{"compound": "Ca3Ga2P4", "space_group": "C2/c", "expt.": "density 3.174 g/cm³ (monoclinic, single crystal, 200 K, X-ray density)", "method": "HSE06", "calculated direct gap E_g^dir [eV]": 1.78, "calculated E_g (with SOC) [eV]": 1.67, "density ρ [g/cm3]": 3.16, "energy relative to competing phases [meV per atom]": -1}
{"compound": "YBO3", "space_group": "Cmcm", "method": "HSE06", "calculated direct gap E_g^dir [eV]": 7.12}
{"compound": "KTiIO6", "space_group": "P312", "method": "HSE06", "calculated direct gap E_g^dir [eV]": 4.08, "density ρ [g/cm3]": 3.73, "energy relative to competing phases [meV per atom]": 18}
{"compound": "hexagonal As2 Ge3 O9", "space_group": "P63/m, #176", "method": "HSE06", "calculated direct gap E_g^dir [eV]": 5.28}
{"compound": "monoclinic potassium hexachloroniobate(V)", "space_group": "C2/c, #15", "method": "HSE06", "calculated direct gap E_g^dir [eV]": 3.26}
{"compound": "Ag2CdSiTe2Se2", "space_group": "C2", "method": "HSE06", "calculated direct gap E_g^dir [eV]": 1.33}
{"compound": "Ru2Sn3", "space_group": "Pbcn", "method": "HSE06", "calculated direct gap E_g^dir [eV]": 0.21}
{"compound": "tetragonal ordered Mg0.5Hg0.25Zn0.25Se", "space_group": "I-42m, #121", "method": "HSE06", "calculated direct gap E_g^dir [eV]": 2.09, "density ρ [g/cm3]": 5.00, "energy relative to competing phases [meV per atom]": 11}
{"compound": "orthorhombic ordered Mg0.5Zn0.5Te", "space_group": "Pmn21, #31", "method": "HSE06", "calculated direct gap E_g^dir [eV]": 2.70}
{"compound": "orthorhombic O8 Se2 V1 Y1", "space_group": "Aem2, #39", "expt.": "band gap 2.7 eV (powder, UV-vis diffuse reflectance); O8 Se2 V1 Y1 (phase not stated): density 4.571 g/cm³ (orthorhombic, space group Amb2 setting, X-ray diffraction)", "method": "HSE06+D3", "calculated direct gap E_g^dir [eV]": 2.73, "calculated E_g (with SOC) [eV]": 2.71, "density ρ [g/cm3]": 4.71, "energy relative to competing phases [meV per atom]": 12}
{"compound": "Rb2CN2", "space_group": "C2/m", "method": "HSE06", "calculated direct gap E_g^dir [eV]": 4.23}
{"compound": "orthorhombic Be1 Cd2 Te3", "space_group": "Cmc21, #36", "method": "HSE06", "calculated direct gap E_g^dir [eV]": 2.25, "calculated E_g (with SOC) [eV]": 1.95}
{"compound": "orthorhombic barium zinc oxysulfide", "space_group": "Cmcm, #63", "expt.": "optical gap 3.9 eV (give or take 0.3, at an unstated temperature, by diffuse-reflectance spectroscopy)", "method": "HSE06", "calculated direct gap E_g^dir [eV]": 3.69, "calculated E_g (with SOC) [eV]": 3.40}
{"compound": "cubic Ca6 Hf1 O8", "space_group": "Fm-3m, #225", "method": "HSE06", "calculated direct gap E_g^dir [eV]": 5.85, "density ρ [g/cm3]": 4.19, "energy relative to competing phases [meV per atom]": 3}
{"compound": "SbCl2F", "space_group": "P21/c", "method": "HSE06", "calculated direct gap E_g^dir [eV]": 4.87}
{"compound": "orthorhombic Fe2 O5 Sr3", "space_group": "Immm, #71", "method": "HSE06", "calculated direct gap E_g^dir [eV]": 2.34, "calculated E_g (with SOC) [eV]": 2.15, "density ρ [g/cm3]": 5.21, "energy relative to competing phases [meV per atom]": 0}
{"compound": "orthorhombic lead uranate", "space_group": "Pbcm, #57", "method": "HSE06", "calculated direct gap E_g^dir [eV]": 3.17}
{"compound": "tetragonal In2 O5 Si1", "space_group": "I41/amd, #141", "method": "HSE06", "calculated direct gap E_g^dir [eV]": 4.04}
{"compound": "orthorhombic As4 K2 Si1 Zn3", "space_group": "C222, #21", "method": "HSE06", "calculated direct gap E_g^dir [eV]": 0.97}
{"compound": "monoclinic As1 Au1 S1", "space_group": "P21/m, #11", "method": "HSE06", "calculated direct gap E_g^dir [eV]": 0.82}
{"compound": "ceria (CeO2)", "space_group": "Fm-3m, #225", "expt.": "smallest direct gap 3.27 eV (cubic fluorite, powder, UV-vis absorption), band gap 3.2 eV (bulk), density 7.28 g/cm³ (cubic, theoretical density)", "method": "HSE06", "calculated direct gap E_g^dir [eV]": 3.78, "calculated E_g (with SOC) [eV]": 3.57, "density ρ [g/cm3]": 7.28}
{"compound": "defect chalcopyrite HgAl2S4", "method": "HSE06", "calculated direct gap E_g^dir [eV]": 3.25}
{"compound": "orthorhombic Ga2 Hg1 Se3", "space_group": "Pmma, #51", "method": "r2SCAN", "calculated direct gap E_g^dir [eV]": 0.73}
{"compound": "triclinic Ag1 Nb4 P2 Rb1 S20", "space_group": "P1, #1", "method": "HSEsol", "calculated direct gap E_g^dir [eV]": 2.45, "calculated E_g (with SOC) [eV]": 2.33, "density ρ [g/cm3]": 3.18, "energy relative to competing phases [meV per atom]": -4}